Simulation summary

[r2SCAN] ScPOTeSe2 (P1): hole mass (harmonic mean over directions) = 0.790 m_e
[PBEsol] LiNa2PO4 (I-42m): volume = 12.2 Å³ per atom
[PET-MAD-S 1.6 (machine-learned potential)] La2Al2Te (R-3m): volume = 29.2 Å³ per atom
[r2SCAN] L21 InAu2Y: volume = 21.0 Å³ per atom; vs measured: volume = 20.58 Å³/atom (diffraction)